| Formula | Space group | Theory | Calculated band gap [eV] | measured |
|---|---|---|---|---|
| Ge₂SiP₃ | C2/m | hybrid DFT (HSE06) | 1.25 | - |
| chalcopyrite MgSiAs₂ | - | DD-r2SCANH with spin-orbit coupling | 1.99 | band gap = 1.83 eV |